1. C7H10O5 in P21, No. 4, at 1.5 GPa: PET-OMAD-S+D3(BJ) (machine-learned potential) cell volume per atom 7.8 Å³ per atom; vs experiment: C7H10O5 (P21) at ambient pressure: volume = 8.64 Å³/atom (293 K, diffraction)